First-principles data

DFT (r2SCAN) gives Ga2Al3P4As (space group Imm2, no. 44) a theoretical band gap of 1.83 eV.
DFT (PBEsol) gives Li3Ni3AgO8 (space group R-3m, no. 166) a total magnetic moment per atom of 0.18 μ_B/atom.
MACE-MPA-0 (machine-learned potential) predicts that NiMn (space group R-3m, no. 166) has an atomic volume of 11.4 Å3/atom. As measured, NiMn (P4/mmm) has a volume of 11.89 Å³/atom (diffraction).
rev-vdW-DF2 predicts that SbB2N3 (space group Cmcm) (at 4 GPa) has a lattice parameter along the a axis of 2.686 angstrom, a length of lattice vector b of 17.24 angstrom, a c lattice constant of 5.589 angstrom, a density ρ of 4.759 g cm⁻³, a ⟨dNN⟩ of 1.551 angstrom and a mean bond length between the Sb site and its 3 nearest neighbours of 2.234 angstrom.
DFT (PBEsol) gives CoPtCu4 (space group R-3m, no. 166) a formation enthalpy of 0.55 eV/atom.
DFT (PBE) gives Er2NiAl6Si4 (space group R-3m) a formation enthalpy of -0.41 eV/atom.
MACE-MPA-0 (machine-learned potential) predicts that Mn3Fe3GaSi (space group R3m) (+0.5% uniaxial strain along [0001]) has an atomic volume of 11.8 Å3/atom.
DFT (PBEsol) gives CaZn3O4 (space group Cm, no. 8) a density ρ of 4.776 g cm⁻³, a ⟨dNN⟩ of 1.995 angstrom, a lattice parameter along the a axis of 12.13 angstrom, a length of lattice vector b of 3.373 angstrom, a c lattice constant of 5.771 angstrom and a β angle of the conventional unit cell of 117.8 deg.
DFT (PBE) gives Cd6Hg2MgZnTe10 (space group Pm, no. 6) (+2% biaxial (001) strain at constant perpendicular cell length) a ⟨dNN⟩ of 2.853 angstrom, a smallest first-neighbour distance of tellurium of 2.707 angstrom and a longest Te bond length in the first coordination shell of 2.929 angstrom.
MACE-MPA-0 (machine-learned potential) predicts that Zr2HF (space group P-4m2, no. 115) (remark: doubtful: it relaxed to a cell whose proportions differ from the given one's by over 8%) has a bulk elastic modulus of 122 GPa.
DFT (PBE) predicts that Cu4InGa3O8 (space group P-3m1, no. 164) (+1.5% (0001) biaxial strain) has an atomic volume of 12.4 Å3/atom.
DFT (r2SCAN) predicts that Au2CuInSn (space group P3m1, no. 156) has a DOS near EF (about ±0.2 eV) of 0.303 states/eV per atom.